{"formula": "CdK₂Sn", "sg": "Cmcm", "case": "temperature: 600, bands: hse06, carriers: electrons, doping: 19", "xc": "phonons at Γ and the response to a field (r2SCAN)", "static permittivity, as AMSET was given it": 15.7, "polar phonon's effective energy [meV]": 13}
{"formula": "silver bismuth sulfide", "sg": "C2/c", "xc": "DFT-r2SCAN", "net magnetic moment [μB per atom]": 0.0}
{"formula": "LiN₃NbTc", "sg": "P6₃mc", "xc": "DFT-r2SCAN", "volume [Å³ per atom]": 10}
{"formula": "NiZn₂", "sg": "Pnma", "xc": "DFT-r2SCAN", "shear modulus [GPa]": 41, "Young's modulus [GPa]": 113}
{"formula": "Cl₈S₃SeSn₂Zn₄", "sg": "Pm", "xc": "DFT-HSE06", "calculated band gap with spin-orbit coupling [eV]": 2.10}
{"formula": "Ag₄Mn₃O₈", "sg": "R32", "xc": "r2SCAN+U", "calculated least direct gap [eV]": 1.13, "calculated band gap with spin-orbit coupling [eV]": 0.95}
{"formula": "CaRh2O4", "sg": "Pnma", "case": "temperature: 300", "xc": "DFT-r2SCAN", "lattice thermal conductivity in its best direction at 300 K by the Boltzmann equation in r2SCAN [W/(m K)]": 24.96, "mean lattice thermal conductivity with one isotope of each element at 300 K by the Boltzmann equation in r2SCAN [W/(m K)]": 14.63, "share of the heat-carrying phonons' scattering that is by four-phonon collisions at 300 K by the Boltzmann equation in r2SCAN [%]": 19.7, "free path beyond which half of the heat is carried at 300 K by the Boltzmann equation in r2SCAN [nm]": 51.1, "lattice thermal conductivity along a at 300 K by the Boltzmann equation in r2SCAN [W/(m K)]": 7.46, "lattice thermal conductivity along b at 300 K by the Boltzmann equation in r2SCAN [W/(m K)]": 24.96}
{"formula": "Cd3Te2S", "sg": "Cmc21", "case": "(310) surface", "xc": "DFT-r2SCAN", "surface energy [J/m²]": 0.3}
{"formula": "CrTaO4", "sg": "P2/m", "xc": "r2SCAN+U", "bulk modulus [GPa]": 184, "experiment": "CrTaO4 (alloy, P42/mnm): bulk modulus = 181 GPa"}
{"formula": "chromium(II) diphosphate", "sg": "C2/c", "xc": "r2SCAN+U", "density [g/cm³]": 3.46, "energy above competing phases [meV/atom]": 38}
{"formula": "GaHfNi", "sg": "P-62m", "xc": "DFT-r2SCAN", "formation energy [eV per atom]": -0.7}
{"formula": "Cs₆Ge₆Tl₆Zn", "sg": "R-3", "xc": "DFT-r2SCAN", "volume [Å³ per atom]": 40}
{"formula": "MnTa (111)", "sg": "Pm-3m", "case": "non-spin-polarized", "xc": "DFT-PBEsol", "surface energy [J/m²]": 3.7}
{"formula": "AlNb₆Ta (011)", "sg": "Pmm2", "xc": "DFT-r2SCAN", "surface energy [J/m²]": 2.5}
{"formula": "BiCoTe (210)", "sg": "P2₁3", "case": "non-spin-polarized", "xc": "r2SCAN+rVV10", "ionization potential [eV]": 4.7}
{"formula": "AgBSe₂", "sg": "Pna2₁", "case": "temperature: 900, bands: hse06, carriers: electrons, doping: 19", "xc": "strained cells' levels (r2SCAN, without spin-orbit coupling)", "electrons' deformation potential [eV]": 7.6}